{"formula": "monoclinic PbSiC", "sg": "Cm", "xc": "HSE06", "density of states within about 0.2 eV of the Fermi level [states/eV per atom]": 0.291}
{"formula": "ZrTi3N2", "sg": "Imma", "case": "at 8 GPa", "xc": "PBEsol", "lowest optical phonon at the zone centre (negative if imaginary) [cm⁻¹]": 62.92}
{"formula": "monoclinic K2ZrCl2I4", "sg": "C2/m", "xc": "PBEsol", "hole mass (harmonic mean over directions) [m_e]": 0.962}
{"formula": "orthorhombic Li2CdGeSe2Te2", "sg": "Fmm2", "xc": "HSE06", "calculated band gap [eV]": 1.43}
{"formula": "cubic Ti6PtPd", "sg": "Pm-3", "xc": "PBEsol", "resistivity at 300 K [μΩ cm]": 70.5}
{"formula": "triclinic Cs2Bi2O5", "sg": "P1", "case": "-0.75% uniaxial deformation along [100]", "xc": "r²SCAN", "remark": "doubtful: this method may have relaxed the cell to another structure than the given one", "calculated band gap [eV]": 2.33}
{"formula": "1T-niobium(IV) telluride", "experimental value": "NbTe2 (C2/m): volume = 26.20 Å³/atom (diffraction)", "xc": "optB88-vdW", "volume [Å³ per atom]": 28.7}
{"formula": "CsMgBeCl5", "sg": "P1", "xc": "PET-OMat-S (machine-learned potential)", "bulk modulus [GPa]": 7}
{"formula": "trigonal ordered Cd0.75Mg0.25S0.5Se0.5", "sg": "P3m1", "xc": "PBEsol", "remark": "doubtful", "static dielectric constant": 9.2}
{"formula": "wurtzite gallium mononitride", "experimental value": "C33 = 387 GPa (wurtzite, 300 K), C44 = 101 GPa (wurtzite), Poisson's ratio = 0.18 (single crystal, 298 K), Knoop hardness = 10.8 GPa (wurtzite, 300 K), longitudinal speed of sound = 7.8 km/s (from the single-crystal elastic constants), transverse speed of sound = 4.444 km/s (single crystal, average of measured single-crystal elastic constants)", "xc": "PBEsol", "elastic constant C33 [GPa]": 383.1, "elastic constant C44 [GPa]": 92.13, "Poisson's ratio (Hill average)": 0.259, "Vickers hardness (empirical estimate) [GPa]": 16.34, "longitudinal speed of sound in a polycrystal [km/s]": 7.374, "transverse speed of sound in a polycrystal [km/s]": 4.205}
{"formula": "trigonal Y2CN2O2", "sg": "P-3m1", "xc": "PET-OMAD-S (machine-learned potential)", "volume [Å³ per atom]": 13.7}
{"formula": "orthorhombic CoRhAs2", "sg": "Pmn2_1", "xc": "r²SCAN", "density of states within about 0.4 eV of the Fermi level [states/eV per atom]": 0.518, "highest zone-centre vibration of the computed cell [cm⁻¹]": 298.4, "energy of mixing from RhAs and CoAs in the Pnma structure [meV/atom]": 42.17}
{"formula": "Cd2Hg2SeTe3", "sg": "R3m", "xc": "HSE06", "calculated band gap [eV]": 0.31}
{"formula": "2H-molybdenum(IV) telluride", "sg": "P6_3/mmc", "case": "(0001) plane strained biaxially by -2%", "xc": "r2SCAN+rVV10", "strain normal to the (0001) plane [%]": 1.076}
{"formula": "monoclinic YScSe2", "sg": "Cm", "xc": "HSE06", "calculated band gap [eV]": 0.00}
{"formula": "spinel zinc orthosilicate", "xc": "r²SCAN", "lowest optical phonon at the zone centre (negative if imaginary) [cm⁻¹]": 99.10}